Task: estimate the the study of a defect (r2SCAN, along one configuration coordinate) result for a silicon atom occupying a phosphorus lattice site in Al8 As5 Ga2 P5 (space group C2, #5).
Answer: HR factor of the defect 2.9 and RT width of the acceptor PL band 0.20 eV

Q: What does r2SCAN meta-GGA give for the (10-11) AlB2-type ThNi₂ surface (no spin)?
A: The work function is 3.31 eV.

Q: What does r2SCAN meta-GGA give for B1 Ni1 W1 (space group P-62m, #189)?
A: The bulk modulus K is 333 GPa.

Q: What does r2SCAN+U+rVV10 give for Cu11 O18 Sn3 Tl4 (space group C2/m, #12)?
A: The theoretical density is 6.89 g cm⁻³ and the ΔE vs. competing phases is 76 meV per atom.

Task: estimate the r2SCAN meta-GGA result for the (213) Al2 Cu1 N4 P1 surface (space group I-4, #82) (remark: may be polar).
Answer: γ_surf 2.48 J m-2

Q: What does r2SCAN+rVV10 give for Gd2 I2 K1 O4 Y1 (space group P4/mmm, #123)?
A: The volume is 21.4 Å³ per atom.

Task: estimate the r2SCAN meta-GGA result for Ga2 Y1 (space group I4₁/amd, #141).
Answer: average energy of a set of vacancies 1.84 eV

Q: What does DFT (PBEsol) give for N4 Na1 Y1 Zr2 (space group R-3m, #166)?
A: The heat of formation is -1.57 eV per atom.

Task: estimate the r2SCAN meta-GGA result for Li1 N16 Si8 Ti1 W3 (space group P6₃/mmc, #194).
Answer: heat of formation -1.14 eV per atom

Q: What does r2SCANh give for Lu2 O5 Ti1 (space group Cmcm, #63)?
A: The magnetization M is 0.00 μ_B/atom.

Q: What does r2SCAN meta-GGA give for Al1 Bi1 Ca1 O6 Ti1 (space group R3, #146)?
A: The volume is 11.3 Å³ per atom.

Task: estimate the HSE06 hybrid DFT result for HoP5 (space group P21/m) (remark: 4f levels left out).
Answer: calculated direct gap Eg^dir 1.35 eV

Task: estimate the r2SCAN meta-GGA result for the (100) Mn1 Ru2 Ta1 surface (space group Fm-3m, #225).
Answer: γ_surf 2.93 J m-2

Task: estimate the r2SCAN meta-GGA result for Ni2Zn3Sn2 (space group P63/mmc).
Answer: heat of formation -0.08 eV per atom

Task: estimate the r2SCAN meta-GGA result for hexagonal yttrium indium oxide (space group P6₃cm, #185).
Answer: low-frequency dielectric constant 12.6
Experimentally, it has a static permittivity of 10 (hexagonal, 298 K, impedance analysis).

Task: estimate the r2SCAN+rVV10 result for Pd3PtAs8 (space group R-3).
Answer: magnetization M 0.00 μ_B/atom

Q: What does r2SCAN meta-GGA give for the (0001) Ru3 W1 surface (space group P-6m2, #187)?
A: The energy of hydrogen adsorption with the regularized-restored SCAN (r²SCAN) functional is -0.63 eV, the r²SCAN adsorption energy of OH is -0.46 eV and the r2SCAN adsorption energy of H relative to that of OH is -0.17 eV.

Q: What does r2SCAN meta-GGA give for the (20-1) Pd5 Sb3 surface (space group C2/c, #15)?
A: The γ_surf is 0.64 J m-2.

Task: estimate the optB86b-vdW result for Bi1 Pb1 (space group Cmcm, #63).
Answer: volume 31.8 Å³ per atom

Task: estimate the r2SCAN meta-GGA result for Al1 Si3 Y4 (space group I4/mcm, #140).
Answer: average energy of a set of vacancies 1.68 eV

Q: What does the RPA on parting layers (on PBEsol's orbitals, with r2SCAN+D4's spacing and relaxation) give for VSbO4 (space group C2/c)?
A: The E_exf (RPA) is 30.1 meV/Å^2.

Task: estimate the r2SCAN meta-GGA result for the (20-1) surface of Li3Cu4O8 (space group P-1) (slab: large).
Answer: energy of fluorine adsorption with the regularized-restored SCAN (r²SCAN) functional 2.02 eV

Task: estimate the r2SCAN meta-GGA result for La5 Si4 (space group P4₁2₁2, #92).
Answer: volume 28.4 Å³ per atom
When La5 Si4 (P41212) is measured, the volume is 27.78 Å³/atom (diffraction).

Q: What does HSE06 hybrid DFT give for CaHfN2 (space group R-3m)?
A: The calculated direct gap Eg^dir is 2.33 eV and the bandgap calculated with spin–orbit coupling (SOC) is 1.40 eV.